Calculated properties

Sr₃GeO (space group #74) (lattice parameters set to Ba₃GeO values) was studied in HSEsol+SOC, where its computed smallest direct gap equals 0.500 eV.
Within vdW-DF2, CoNi₅ (space group #65) is found to have a volume of 11.7 Å³ per atom.
Within HISS, TeO₂ (space group #5) (ε_biax = -3% in the (100) plane) is found to have a computed smallest direct gap of 5.092 eV. Measurements on unstrained TeO2 (alpha-TeO2 (paratellurite), P41212) find a smallest direct gap of 3.79 eV (powder, diffuse reflectance spectroscopy).
Within r2SCAN+D3(BJ), 3R-WS2 (space group R3m) (+1% uniaxial strain along [11-20], other dimensions held) is found to have an average nearest-neighbor distance of 2.404 angstrom, a shortest W–neighbor distance in the first coordination shell of 2.404 angstrom and a largest W–ligand distance in the first coordination shell of 2.411 angstrom.
Co₂ZnGe₂ (space group #164) was studied in PBEsol, where its wavenumber of the lowest-lying optical phonon at the Brillouin zone centre (negative if imaginary) equals 135.4 cm⁻¹.
Within HSE06, ordered Cs₂Si₀.₅Ge₀.₅S₃ (space group #8) is found to have a computed band gap of 3.66 eV.
Ge6Se2Te3S (space group C2) was studied in SevenNet-l3i5 (machine-learned potential) (remark: without LO-TO splitting), where its highest phonon wavenumber at q = 0 (without LO–TO splitting) equals 243 cm⁻¹.
Within PBEsol, half-Heusler ZrRhBi is found to have a hole conductivity effective mass (directional harmonic mean) of 0.371 m₀, a Voigt–Reuss–Hill shear modulus of 56.87 GPa, a polycrystalline Young's modulus (Hill) of 149.9 GPa, a stiffness matrix element C11 of 215.5 GPa and a stiffness matrix element C12 of 97.67 GPa.
Within r²SCAN, MgZrCo₄ (space group #216) (remark: without LO-TO splitting) is found to have a highest phonon wavenumber at q = 0 (without LO–TO splitting) of 322 cm⁻¹.
SrRu2Ge2 (space group I4/mmm) was studied in HSE06, where its volume equals 19.2 Å³ per atom.
Within optB86b-vdW, TiRh₂Sn (space group #69) is found to have a volume of 15.5 Å³ per atom.
Within PBEsol, BaN2 (space group C2/c) is found to have an electrical resistivity at 300 K of 13.8 μΩ cm.
Within HSE06, B3 BeTe (uniaxially strained by -2.25% along [110], zero transverse strain) (remark: without LO-TO splitting) is found to have a highest phonon wavenumber at q = 0 (without LO–TO splitting) of 495 cm⁻¹. Experimentally, BeTe (F-43m) has a highest zone-centre phonon of 461 cm⁻¹ (film, Raman scattering).
Within PBEsol, Nb₂WZn (space group #123) (remark: without LO-TO splitting) is found to have a highest phonon wavenumber at q = 0 (without LO–TO splitting) of 230 cm⁻¹.
Within r2SCAN+D3(BJ)-ATM, SrPtO₃ (space group #63) is found to have a conduction-band effective mass of 1.31 m₀.
KNa₂BN₂ (space group #139) was studied in r²SCAN, where its computed band gap equals 2.50 eV.
Al₇P₅Sb₂ (space group #160) was studied in r²SCAN, where its wavenumber of the lowest-lying optical phonon at the Brillouin zone centre (negative if imaginary) equals 39.12 cm⁻¹, its direction-averaged lattice contribution to the thermal conductivity at 300 K equals 32.84 W/(m·K), its κ_lat ⊥ c at 300 K equals 42.16 W/(m·K), its lattice thermal conductivity in the c direction at 300 K equals 14.22 W/(m·K) and its average lattice thermal conductivity of the isotopically pure crystal at 300 K equals 33.22 W/(m·K).
CuCNTe (space group R3m) was studied in PET-OMat-S+D3(BJ) (machine-learned potential), where its compression modulus equals 43 GPa.
Within mTASK, AgLiHgSiTe₄ (space group #82) (remark: doubtful) is found to have a hole conductivity effective mass (directional harmonic mean) of 0.392 m₀.
AlB3Sb2As2 (space group Cm) was studied in PET-OMat-S (machine-learned potential), where its Voigt–Reuss–Hill shear modulus equals 50.71 GPa, its polycrystalline Young's modulus (Hill) equals 127.3 GPa, its highest zone-center phonon frequency of the computed cell equals 599.3 cm⁻¹, its energy of mixing ΔE_mix (reference states: AlB₃As₄ and AlB₃Sb₄, both in space group Cm) equals 77.43 meV per atom, its Voigt-Reuss-Hill Poisson ratio ν_VRH equals 0.255 and its estimated Vickers hardness (empirical correlation) equals 7.657 GPa.
Within LDA, CsRbHgGeSe₄ (space group #82) is found to have a formation energy of -0.69 eV/atom.
Nb2GaAl3 (space group R-3m) was studied in WC, where its average DOS within approximately ±0.2 eV of the Fermi level equals 0.590 states/eV per atom.
FeCoS₂ (space group #115) was studied in r2SCAN+D3(BJ), where its ρ_calc equals 4.802 g/cc, its average nearest-neighbor distance equals 2.147 angstrom, its average bond length from Fe to its 4 closest atoms equals 2.147 angstrom and its average bond length from Co to its 4 closest atoms equals 2.147 angstrom.
Within MACE-MPA-0 (machine-learned potential), GaBPSb (space group I212121) is found to have a compression modulus of 76 GPa.